As measured, TaInO4 (P2/c) has a bulk modulus of 179 GPa (wolframite).
Q: What does r2SCAN+rVV10 give for wolframite TaInO$_4$ [P2/c, #13]?
A: The K$_0$ is 193 GPa.

Q: What does r²SCAN give for orthorhombic ZrCa$_2$O$_4$ [Pbam, #55]?
A: The K$_0$ is 134 GPa.

Task: estimate the r2SCAN+rVV10 result for hexagonal Au$_2$Ba [P6/mmm, #191].
Answer: K$_0$ 55 GPa

Task: estimate the r²SCAN result for Hf5Ge4 [Pnma].
Answer: K$_0$ 138 GPa

Task: estimate the r²SCAN result for orthorhombic Zr$_4$ScN$_5$ [Immm, #71].
Answer: K$_0$ 254 GPa

Q: What does r2SCAN+rVV10 give for Al2S3 [Cc]?
A: The K$_0$ is 42 GPa.

Q: What does r2SCAN+rVV10 give for monoclinic Pb$_3$O$_2$Br$_2$ [C2/m, #12]?
A: The K$_0$ is 28 GPa.

Experimentally, ZrB12 (Fm-3m) has a bulk modulus of 234 GPa (from elastic constants measured at low temperature).
Task: estimate the r2SCAN+rVV10 result for ZrB12 [Fm-3m].
Answer: K$_0$ 241 GPa

Task: estimate the r²SCAN result for monoclinic LaCCl [C2/m, #12].
Answer: K$_0$ 21 GPa

Q: What does r²SCAN give for orthorhombic Zr$_3$ScC$_3$O [Amm2, #38]?
A: The K$_0$ is 214 GPa.

Task: estimate the r²SCAN result for monoclinic Co$_2$TaB$_2$ [C2/m, #12].
Answer: K$_0$ 264 GPa

Q: What does r2SCAN+rVV10 give for monoclinic SnZnAg$_2$SeS$_3$ [Cm, #8]?
A: The K$_0$ is 62 GPa.

Task: estimate the r2SCAN+U result for Sr7Cu16NbO24 [P1].
Answer: K$_0$ 85 GPa

Experiment gives ZnAu (Pm-3m) a bulk modulus of 138.4 GPa (single crystal, from measured elastic constants).
Task: estimate the r²SCAN result for beta′-ZnAu.
Answer: K$_0$ 137 GPa

Q: What does r²SCAN give for orthorhombic Pd$_2$Ca$_2$Sb [Fdd2, #43]?
A: The K$_0$ is 65 GPa.

Q: What does r²SCAN give for trigonal Bi$_2$SrO$_6$ [P$\bar{3}$1m, #162]?
A: The K$_0$ is 81 GPa.

Q: What does r²SCAN give for tetragonal Ga$_5$CoLi [P4/mbm, #127]?
A: The K$_0$ is 85 GPa.

Q: What does r2SCAN+D4 give for monoclinic CdSiAsP [Cc, #9]?
A: The K$_0$ is 78 GPa.

Q: What does r²SCAN give for YPtGe [Pnma]?
A: The K$_0$ is 131 GPa.

Q: What does r²SCAN give for monoclinic MgSc$_8$C$_5$ [C2/m, #12]?
A: The K$_0$ is 90 GPa.

Task: estimate the r²SCAN result for GaRu2O6 [P321].
Answer: K$_0$ 241 GPa

Task: estimate the r²SCAN result for Mg4AuHg3 [P4/mmm].
Answer: K$_0$ 63 GPa

Task: estimate the r²SCAN result for monoclinic SnAg$_2$Sr$_2$ [C2/c, #15].
Answer: K$_0$ 44 GPa

Task: estimate the r²SCAN result for orthorhombic GaNbTi$_2$ [Cmcm, #63].
Answer: K$_0$ 138 GPa

Task: estimate the r²SCAN result for orthorhombic V$_3$TaC [Pnma, #62].
Answer: K$_0$ 247 GPa

Q: What does r2SCAN+rVV10 give for orthorhombic BiBaO$_2$Cl [Cmcm, #63]?
A: The K$_0$ is 47 GPa.

Q: What does r²SCAN give for CaCu2Ga2 [P4/nmm]?
A: The K$_0$ is 79 GPa.

Q: What does r²SCAN give for Fe5Ni4 [I4/mmm]?
A: The K$_0$ is 192 GPa.

Task: estimate the r²SCAN result for hexagonal Er$_4$P$_3$I [P6$_3$/mmc, #194].
Answer: K$_0$ 74 GPa

Task: estimate the r²SCAN result for trirutile NiSb$_2$O$_6$.
Answer: K$_0$ 203 GPa

Q: What does r²SCAN give for orthorhombic CoNdSi$_2$ [Cmcm, #63]?
A: The K$_0$ is 125 GPa.

Q: What does r2SCAN+rVV10 give for orthorhombic CuHf$_3$O [Cmcm, #63]?
A: The K$_0$ is 174 GPa.